Computed values

With DFT (r2SCAN), we obtain for ordered Zr1.5Ti0.5N (Pm) a D(E) averaged from about 0.4 eV below to about 0.4 eV above EF of 0.475 states/eV per atom.
With EAM (force field), we obtain for CoAgCu3 (I4mm) a bulk elastic modulus of 115 GPa.
Calculations on ZrN (P63/mmc) (-0.75% axial strain in the [11-20] direction) with CHGNet 0.3.0 (machine-learned potential) yield a cell volume per atom of 12 A^3/atom. When unstrained ZrN (Fm-3m) is measured, the volume is 11.99 Å³/atom (diffraction).
Calculations on CsCl-type RhAl with DFT (PBE) yield a Poisson's ratio from the Hill-averaged bulk and shear moduli of 0.300, a longitudinal wave speed cL in a polycrystal of 6.275 km/s, a transverse elastic wave velocity in the polycrystal of 3.351 km/s and a Debye temperature from elastic constants of 467.4 K.
With rigid-ion Morse (force field), we obtain for ordered Sn0.25Ge0.5Si0.25O2 (Pmmm) (+1% axial strain in the [010] direction) a ΔE vs. the undeformed cell of 1.134 meV/atom and a uniaxial normal stress (compression negative) of 3.690 GPa.
Calculations on ordered Si1.5Ge0.5C (Cc) ((001) in-plane biaxial strain of -1.2%) with DFT (PBEsol) yield a cell volume per atom of 13 A^3/atom.
Calculations on GaIn2BN4 (P3m1) with DFT-LDA yield a calculated minimum direct energy gap of 0.482 eV.
Calculations on Zn2HgS2Te (P3m1) (with the lattice vectors of Cd2HgS2Te) with DFT (PBEsol) yield a bulk elastic modulus of 27 GPa.
Calculations on K2AgRuF6 (Fm-3m) with SCAN yield a net spin moment of 0.1 μB per atom.
Calculations on InAlNSb (P3m1) with DFT (PBEsol) yield a D(E) averaged from about 0.2 eV below to about 0.2 eV above EF of 0.241 states/eV per atom.
With DFT (r2SCAN), we obtain for spinel MgNi2O4 (without spin polarization) a calculated energy band gap of 0.0 eV.
With PBE+U, we obtain for K2Ni4O7 (P-31m) a cell length a of 5.154 Å and a cell parameter along the c axis of 6.775 Å.
With PBE+D3(BJ), we obtain for ordered WSe1.25Te0.75 (Cm) (-0.75% axial strain in the [001] direction) a cell volume per atom of 21 A^3/atom.
With DFT (PBEsol), we obtain for MgAg (Cmcm) an E_form of -0.2 eV/atom. Measurements on MgAg (B2, Pm-3m) find a formation enthalpy of -37.6 kJ/mol, or -0.195 eV/atom.
With DFT (PBE), we obtain for SnSe (F-43m) an E_form of -0.2 eV/atom. Experiment gives SnSe (Pnma) a formation enthalpy of -21.5 kcal/mol (298 K).
Calculations on ordered Cd0.75Zn0.25S (Cm) (ε = +2.4% along [100], all other strain components zero) with DFT (PBEsol) yield an orientationally averaged effective hole mass (harmonic average) of 0.337 m_0, a ΔE vs. the undeformed cell of 3.675 meV/atom and a uniaxial normal stress (compression negative) of 2.304 GPa.